First-principles data

Formula  Symmetry  System  Method  Volume per atom [Å³/atom]  experimental value
HgSbP  R3m, rhombohedral  -  DFT-PBEsol  24.7  -
PbO2  Pnma  -  DFT-PBEsol  13.3  PbO2 (P42/mnm): volume = 13.88 Å³/atom (diffraction)
beta-acetonitrile (C$_2$H$_3$N)  -  under 4 GPa pressure  r²SCAN+D3(BJ)  7.9  C2H3N (Cmc21) at ambient pressure: volume = 10.74 Å³/atom (206 K, diffraction)
In$_6$N$_4$PAs  P3m1, trigonal  -  vdW-DF-C09  19.3  -
Y$_2$CI$_2$  P$\bar{3}$m1, trigonal  -  HSE06+D3(BJ)  25.5  -
Al$_6$C$_3$N$_2$  R$\bar{3}$m, rhombohedral  uniaxial strain ∥ [1$\bar{1}$00]: +0.5%  MACE-MPA-0 (machine-learned potential)  11.6  unstrained Al6C3N2 (R-3m): volume = 11.08 Å³/atom (diffraction)
niobium chromium aluminum carbide NbCr$_3$Al$_2$C$_2$  P3m1, trigonal  -  AM05  11.7  -
GaAg$_2$AsSe$_4$  I$\bar{4}$, tetragonal  -  DFT-r2SCAN  26.5  -